{"compound": "RhTi2N", "space_group": "R-3m", "method": "HISS", "density of states within about 0.2 eV of the Fermi level [states/eV per atom]": 0.481, "mean Fermi velocity [10⁵ m/s]": 4.547}
{"compound": "BaGa3Sn", "space_group": "I4mm", "method": "HISS", "density of states within about 0.2 eV of the Fermi level [states/eV per atom]": 0.203}
{"compound": "AuAg3La2Si4", "space_group": "C222", "system": "3 GPa", "method": "r²SCAN", "density of states within about 0.2 eV of the Fermi level [states/eV per atom]": 0.233}
{"compound": "δ′-NbN", "space_group": "P63/mmc", "system": "at 10 GPa", "method": "HSE", "density of states within about 0.2 eV of the Fermi level [states/eV per atom]": 0.127}
{"compound": "NbZrSrBaO6", "space_group": "F-43m", "method": "LDA", "density of states within about 0.2 eV of the Fermi level [states/eV per atom]": 0.209}
{"compound": "Zr3Mg", "space_group": "P-6m2", "method": "r²SCAN", "density of states within about 0.2 eV of the Fermi level [states/eV per atom]": 0.805, "mean Fermi velocity [10⁵ m/s]": 3.375, "Drude plasma energy (mean over directions) [eV]": 3.599, "Drude plasma energy (in the basal plane) [eV]": 3.921, "Drude plasma energy (along c) [eV]": 2.849, "resistivity times mean free path, ρλ (mean over directions) [10⁻¹⁶ Ω m²]": 16.18}
{"compound": "AgAs3", "space_group": "R-3m", "method": "optB88-vdW", "density of states within about 0.2 eV of the Fermi level [states/eV per atom]": 0.530, "mean Fermi velocity [10⁵ m/s]": 8.342}
{"compound": "fct PtFe", "system": "+3% strain along the [100] axis, no transverse cell relaxation", "method": "r2SCAN-L", "density of states within about 0.2 eV of the Fermi level [states/eV per atom]": 0.701, "mean Fermi velocity [10⁵ m/s]": 4.745, "spin polarisation near the Fermi level [%]": -51.75, "largest spin moment on one atom [μB]": 3.080, "energy relative to the unstrained cell [meV/atom]": 10.70, "uniaxial stress, positive in tension [GPa]": 9.463, "experiment": "PtFe (P4/mmm): ordered moment = 2.8 μB (for Fe, by neutron diffraction, on a bulk sample)"}